Computed values

Compound  Symmetry  System  Theory  Remark  Result  lab value
ScPtCuIn  F-43m  -  BEEF-vdW  -  lowest optical phonon at the zone centre (negative if imaginary) 81.94 cm⁻¹  -
PtFe2Mn  #166  -  HSE06  not the ground state  magnetic moment 2.68 μB per atom  -
BeNaP  #194  -  PBEsol  -  static dielectric constant 11.5  -
MoCuO4-III  -  -4.5% biaxial strain in the (010) plane, other dimensions held  r2SCAN  not the ground state; without LO-TO splitting  highest zone-center phonon 917 cm⁻¹  -
ordered ZnS0.25Se0.5Te0.25  #121  -3% uniaxial strain along [001]  r2SCAN  -  energy relative to the unstrained cell 3.198 meV/atom; uniaxial stress, positive in tension -1.414 GPa  -
TiLuGe4  #38  -  r2SCAN  -  volume 18.0 Å³ per atom  -
Hg2ZnRb3Cs3Te3  #44  -  r2SCAN  doubtful  hole mass (harmonic mean over directions) 1.681 m_e  -
ordered MoSi0.5Ge1.5  #5  -  MACE-MPA-0 (machine-learned potential)  -  shear modulus (Hill average) 103.5 GPa; Young's modulus (Hill average) 260.4 GPa; Poisson's ratio (Hill average) 0.258; longitudinal speed of sound in a polycrystal 6.257 km/s; transverse speed of sound in a polycrystal 3.572 km/s; elastic Debye temperature 479.8 K  -
CrB-type VB  -  -  HSEsol  -  computed band gap 0.00 eV  band gap 0 eV (metallic, no gap)
Heusler MnIr2Al  Fm-3m  -  HISS  -  volume 13.7 Å³ per atom  -
GaCo2Ti  #225  +1.5% biaxial strain in the (001) plane  PBEsol  -  density of states within about 0.2 eV of the Fermi level 0.508 states/eV per atom; mean Fermi velocity 2.638 10⁵ m/s; spin polarisation near the Fermi level 59.90 %; largest spin moment on one atom 0.577 μB; energy relative to the unstrained cell 4.085 meV/atom; mean in-plane stress, positive in tension 3.678 GPa  -
trigonal Se  -  +1.5% uniaxial strain along [1-100]  HSE06+D3  -  lattice constant a 4.618 Å; lattice constant c 4.895 Å; density 4.399 g/cm³; mean distance to the nearest neighbour 2.348 Å; shortest distance from Se to its first shell of neighbours 2.348 Å; longest distance from Se to its first shell of neighbours 2.348 Å  unstrained Se (grey, P3121): density 4810 kg/m³; unstrained Se (γ, hexagonal, P3121): a = 4.36 Å
AlAuCa  #129  -  r2SCAN  -  density of states within about 0.2 eV of the Fermi level 0.474 states/eV per atom; Drude plasma energy (mean over directions) 5.409 eV; Drude plasma energy (in the basal plane) 6.354 eV; Drude plasma energy (along c) 2.648 eV; resistivity times mean free path, ρλ (mean over directions) 12.72 10⁻¹⁶ Ω m²; resistivity times mean free path, ρλ (in the basal plane) 9.436 10⁻¹⁶ Ω m²  -
SnMn3  #221  -  MS-PBEl  not the ground state  density of states within about 0.2 eV of the Fermi level 0.781 states/eV per atom; mean Fermi velocity 2.463 10⁵ m/s; spin polarisation near the Fermi level -38.45 %; largest spin moment on one atom 3.164 μB  SnMn3 (hexagonal, AB-stacked breathing kagome, P63/mmc): ordered moment 3 μB (for Mn, neutron diffraction)
ordered BaAs1.25P1.75  #1  -  LDA  doubtful: it includes the strain energy of another functional's geometry  formation energy -0.64 eV per atom  -
InTi2  #194  -  r2SCAN  -  density of states within about 0.2 eV of the Fermi level 1.191 states/eV per atom; shear modulus (Hill average) 57.82 GPa; Young's modulus (Hill average) 148.4 GPa; elastic constant C11 201.6 GPa; elastic constant C12 109.3 GPa; elastic constant C13 44.25 GPa  -
Mg2CdZnSe3S  Cm  -  r2SCAN  -  hole mass (harmonic mean over directions) 0.558 m_e; highest zone-centre vibration of the computed cell 334.4 cm⁻¹; energy of mixing from Mg2CdZnSe4 and Mg2CdZnS4 in the Cm structure -7.207 meV/atom  -
Sn2VI6  #12  -  r²SCAN+rVV10  -  formation energy -0.88 eV per atom  -
Mg2VTaN4  P2/m  -  PBEsol  -  volume 9.8 Å³ per atom  -
Cl  Cmce  at 2 GPa  BLYP+D3  without LO-TO splitting  highest zone-center phonon 431 cm⁻¹  Cl (Cmce) at ambient pressure: highest zone-centre phonon 539 cm⁻¹ (Raman spectroscopy)
Fe2LaCaC2  #74  -  HSEsol  -  density of states within about 0.4 eV of the Fermi level 0.430 states/eV per atom; energy of mixing from CaFeC and LaFeC in the P4/nmm structure 14.78 meV/atom  -
GaB4P4Sb  #44  -  WC  -  density of states within about 0.2 eV of the Fermi level 0.035 states/eV per atom  -
BeHg2Zn2Se5  I-4m2  -  r²SCAN+rVV10  -  formation energy -0.57 eV per atom  -
Ga4NiCo3Ge4  #121  -  HSE06  not the ground state  magnetic moment 0.26 μB per atom  -